When orthorhombic MgGeN2 (Pna21) (-0.75% biaxial strain in the (001) plane) is calculated with DFT-PBE, the a-axis lattice constant is 5.508 Å, the cell length b is 6.609 Å, the unit-cell parameter c is 5.246 Å, the density ρ is 4.346 g/cm3, the average nearest-neighbor distance is 1.922 Å and the shortest Ge–neighbor distance in the first coordination shell is 1.866 Å. Experiment gives MgGeN2 (wurtzite-derived orthorhombic, Pna21) a = 5.494, b = 6.611, c = 5.166 Å (powder, on the paper's own axes). Experiment gives unstrained MgGeN2 (Pna21) a density of 4.41 g/cm³ (X-ray density, X-ray powder diffraction). When the tungsten manganese boride W3Mn3B4 (Amm2) (+1% uniaxial strain along [001]) is calculated with DFT-PBEsol, the a-axis lattice constant is 3.129 Å, the cell length b is 8.024 Å, the unit-cell parameter c is 7.994 Å, the density ρ is 12.57 g/cm3, the average nearest-neighbor distance is 2.096 Å and the shortest W–neighbor distance in the first coordination shell is 2.300 Å. When the hafnium titanium tungsten oxide Hf2TiWO8 (Pmmm) (+2.4% uniaxial strain along [100]) is calculated with DFT-PBEsol, the a-axis lattice constant is 3.142 Å, the cell length b is 6.660 Å, the unit-cell parameter c is 6.728 Å, the density ρ is 8.452 g/cm3, the average nearest-neighbor distance is 2.021 Å and the shortest O–neighbor distance in the first coordination shell is 1.991 Å. We ran rev-vdW-DF2 on WMo3Se6Te2 (P3m1) (-2% uniaxial strain along [1-100]) and found that its a-axis lattice constant is 3.312 Å, its unit-cell parameter c is 26.70 Å, its density ρ is 7.765 g/cm3, its average nearest-neighbor distance is 2.562 Å, its shortest Se–neighbor distance in the first coordination shell is 2.526 Å and its distance from selenium to the furthest atom in its first coordination sphere is 2.558 Å. When WTiSi2 (Pmm2) (-1% biaxial strain in the (001) plane) is calculated with DFT-r2SCAN, the a-axis lattice constant is 3.036 Å, the cell length b is 3.972 Å, the unit-cell parameter c is 4.782 Å, the density ρ is 8.292 g/cm3, the average nearest-neighbor distance is 2.590 Å and the shortest Ti–neighbor distance in the first coordination shell is 2.608 Å. We ran DFT-PBEsol on SnSi3O8 (Cmmm) and found that its a-axis lattice constant is 6.058 Å, its cell length b is 6.229 Å, its unit-cell parameter c is 5.679 Å, its density ρ is 5.129 g/cm3 and its average nearest-neighbor distance is 1.814 Å. When Sb4P3I3 (Pm) (at 2 GPa) is calculated with DFT-PBEsol, the a-axis lattice constant is 11.44 Å, the cell length b is 3.886 Å, the unit-cell parameter c is 12.11 Å, the density ρ is 5.932 g/cm3, the average nearest-neighbor distance is 2.754 Å and the shortest Sb–neighbor distance in the first coordination shell is 2.569 Å. We ran DFT-PBEsol on SrMg2Bi2 (P-3m1) and found that its a-axis lattice constant is 4.791 Å, its unit-cell parameter c is 7.886 Å, its density ρ is 5.871 g/cm3 and its average nearest-neighbor distance is 3.025 Å. When WMo3 intermetallic (P2/m) is calculated with DFT-PBEsol, the a-axis lattice constant is 2.714 Å, the cell length b is 4.439 Å, the unit-cell parameter c is 5.196 Å, the density ρ is 12.71 g/cm3, the average nearest-neighbor distance is 2.712 Å and the conventional-cell β is 100.0 degrees. We ran r²SCAN+rVV10 on SnGeSeTe (Pm) and found that its a-axis lattice constant is 4.731 Å, its cell length b is 4.104 Å, its unit-cell parameter c is 11.48 Å, its density ρ is 5.931 g/cm3, its average nearest-neighbor distance is 2.674 Å and its conventional-cell β is 91.03 degrees. When ZrHfSiGeO8 (I-4m2) (+3% uniaxial strain along [110]) is calculated with DFT-PBE, the a-axis lattice constant is 6.748 Å, the unit-cell parameter c is 6.136 Å, the density ρ is 5.930 g/cm3, the average nearest-neighbor distance is 1.779 Å, the shortest O–neighbor distance in the first coordination shell is 1.651 Å and the distance from oxygen to the furthest atom in its first coordination sphere is 1.756 Å. We ran DFT-PBEsol on Pb2ZrNbO6 (P4/mmm) and found that its a-axis lattice constant is 4.093 Å, its unit-cell parameter c is 8.180 Å, its density ρ is 8.415 g/cm3, its average nearest-neighbor distance is 2.198 Å, its shortest Nb–neighbor distance in the first coordination shell is 1.987 Å and its distance from niobium to the furthest atom in its first coordination sphere is 2.047 Å. We ran DFT-PBE on OsO3 (Pm-3m) and found that its a-axis lattice constant is 3.775 Å, its density ρ is 7.355 g/cm3 and its average nearest-neighbor distance is 1.887 Å. When the calcium yttrium chromium oxide CaY2CrO6 (R-3) (at 8 GPa) is calculated with DFT-PBEsol, the a-axis lattice constant is 5.601 Å, the unit-cell parameter c is 12.94 Å, the density ρ is 5.186 g/cm3, the average nearest-neighbor distance is 1.981 Å, the shortest Ca–neighbor distance in the first coordination shell is 2.216 Å and the distance from calcium to the furthest atom in its first coordination sphere is 2.216 Å. When the tungsten molybdenum oxide W3MoO12 (Amm2) (-3% uniaxial strain along [100]) is calculated with DFT-PBEsol, the a-axis lattice constant is 5.162 Å, the cell length b is 10.80 Å, the unit-cell parameter c is 7.927 Å, the density ρ is 6.306 g/cm3, the average nearest-neighbor distance is 1.819 Å and the shortest O–neighbor distance in the first coordination shell is 1.729 Å. We ran DFT-PBE on NiHgZn2 intermetallic (P4/mmm) and found that its a-axis lattice constant is 2.913 Å, its unit-cell parameter c is 7.477 Å, its density ρ is 10.21 g/cm3 and its average nearest-neighbor distance is 2.616 Å. When zirconium(III) chloride (P6_3/mcm) (+1% biaxial strain in the (11-20) plane) is calculated with PBE+D3(BJ), the a-axis lattice constant is 6.372 Å, the unit-cell parameter c is 6.067 Å, the density ρ is 3.098 g/cm3, the average nearest-neighbor distance is 2.547 Å, the shortest Cl–neighbor distance in the first coordination shell is 2.547 Å and the distance from chlorine to the furthest atom in its first coordination sphere is 2.548 Å. As measured, unstrained ZrCl3 (P63/mcm) has a = 6.384, c = 6.134 Å (powder, Guinier X-ray diffraction). As measured, unstrained ZrCl3 (phase not stated) has a density of 3 g/cm³ (291 K). When HfZrMo2C4 (C2/m) is calculated with DFT-PBEsol, the a-axis lattice constant is 10.51 Å, the cell length b is 3.153 Å, the unit-cell parameter c is 5.468 Å, the density ρ is 9.483 g/cm3, the average nearest-neighbor distance is 2.204 Å and the conventional-cell β is 99.98 degrees. When the cadmium chromium manganese oxide Cd2Cr2MnO8 (Cm) is calculated with PBE+U, the a-axis lattice constant is 12.35 Å, the cell length b is 6.511 Å, the unit-cell parameter c is 8.644 Å and the conventional-cell β is 91.30 degrees. We ran DFT-r2SCAN on Ni3In2Bi2 (C2/m) (+3% biaxial strain in the (100) plane) and found that its a-axis lattice constant is 12.55 Å, its cell length b is 4.257 Å, its unit-cell parameter c is 5.635 Å, its density ρ is 9.724 g/cm3, its average nearest-neighbor distance is 2.622 Å and its shortest Bi–neighbor distance in the first coordination shell is 2.636 Å. We ran DFT (LDA) on the strontium hafnium tin oxide Sr2HfSnO6 (I4/m) and found that its a-axis lattice constant is 5.638 Å, its unit-cell parameter c is 8.158 Å, its density ρ is 7.280 g/cm3, its average nearest-neighbor distance is 2.143 Å, its shortest O–neighbor distance in the first coordination shell is 2.037 Å and its distance from oxygen to the furthest atom in its first coordination sphere is 2.047 Å. When the manganese aluminum oxide MnAlO3 (P-1) is calculated with DFT-PBE, the a-axis lattice constant is 4.818 Å, the cell length b is 4.951 Å, the unit-cell parameter c is 5.196 Å, the density ρ is 4.457 g/cm3 and the average nearest-neighbor distance is 1.876 Å. When Fe4CoNi intermetallic (Amm2) is calculated with DFT-PBE, the a-axis lattice constant is 4.010 Å, the cell length b is 2.901 Å, the unit-cell parameter c is 11.97 Å, the density ρ is 8.131 g/cm3, the average nearest-neighbor distance is 2.455 Å and the shortest Co–neighbor distance in the first coordination shell is 2.447 Å. We ran DFT (LDA) on the rubidium scandium copper nitride RbScCuN2 (P-4m2) and found that its a-axis lattice constant is 3.778 Å, its unit-cell parameter c is 6.172 Å, its density ρ is 4.185 g/cm3 and its average nearest-neighbor distance is 2.237 Å. We ran PBE+D3(BJ) on InGa3TeSe3 (P3m1) (+1% uniaxial strain along [11-20]) and found that its a-axis lattice constant is 3.901 Å, its unit-cell parameter c is 16.36 Å, its density ρ is 5.267 g/cm3, its average nearest-neighbor distance is 2.544 Å, its shortest In–neighbor distance in the first coordination shell is 2.614 Å and its distance from indium to the furthest atom in its first coordination sphere is 2.786 Å. We ran DFT-r2SCAN on HfZrGe2O8 (P2) (+0.5% biaxial strain in the (100) plane) and found that its a-axis lattice constant is 5.401 Å, its cell length b is 5.474 Å, its unit-cell parameter c is 5.651 Å, its density ρ is 6.140 g/cm3, its average nearest-neighbor distance is 1.909 Å and its shortest Hf–neighbor distance in the first coordination shell is 2.034 Å. When T-yttrium orthoniobate (at 5 GPa) is calculated with DFT-r2SCAN, the a-axis lattice constant is 5.151 Å, the unit-cell parameter c is 10.81 Å, the density ρ is 5.690 g/cm3 and the average nearest-neighbor distance is 1.944 Å. When YNbO4 (fergusonite, tetragonal, I41/a) at ambient pressure is measured, the density is 5.7 g/cm³ (natural mineral). When YNbO4 (scheelite, I41/a) at ambient pressure is measured, a = 5.16, c = 10.91 Å. We ran DFT-PBE on the strontium titanium ruthenium oxide Sr2TiRuO6 (I4/m) and found that its a-axis lattice constant is 5.569 Å, its unit-cell parameter c is 7.889 Å, its density ρ is 5.703 g/cm3 and its average nearest-neighbor distance is 2.114 Å. When the titanium niobium tantalum carbide Ti2NbTa2C5 (R3m) (-0.75% uniaxial strain along [0001]) is calculated with DFT-r2SCAN, the a-axis lattice constant is 3.133 Å, the unit-cell parameter c is 37.95 Å, the density ρ is 9.426 g/cm3, the average nearest-neighbor distance is 2.200 Å, the shortest C–neighbor distance in the first coordination shell is 2.182 Å and the distance from carbon to the furthest atom in its first coordination sphere is 2.235 Å. We ran DFT-PBEsol on PbZrO3 (Amm2) (+0.75% uniaxial strain along [010]) and found that its a-axis lattice constant is 4.110 Å, its cell length b is 5.907 Å, its unit-cell parameter c is 5.977 Å, its density ρ is 7.928 g/cm3, its average nearest-neighbor distance is 2.097 Å and its shortest Pb–neighbor distance in the first coordination shell is 2.352 Å. Measurements on PbZrO3 (Amm2) find a = 4.134, b = 5.89, c = 5.897 Å (diffraction, on the paper's own axes). Measurements on unstrained PbZrO3 (Pbam) find a density of 8.3 g/cm³. When simple cubic Bi (Pm-3m) (at 0.5 GPa) is calculated with DFT-PBE, the a-axis lattice constant is 3.266 Å, the density ρ is 9.964 g/cm3, the average nearest-neighbor distance is 3.266 Å and the mean distance between the bismuth site and the 6 closest atoms is 3.266 Å. In the lab, Bi (native bismuth, R-3m) at ambient pressure shows a density of 9.8 g/cm³. We ran DFT-PBEsol on hexagonal molybdenum monophosphide (at 2.5 GPa) and found that its a-axis lattice constant is 3.196 Å, its unit-cell parameter c is 3.168 Å, its density ρ is 7.520 g/cm3 and its average nearest-neighbor distance is 2.432 Å. In the lab, MoP (P-6m2) at ambient pressure shows a density of 7.34 g/cm³. In the lab, MoP (WC type, P-6m2) at ambient pressure shows a = 3.23, c = 3.2 Å.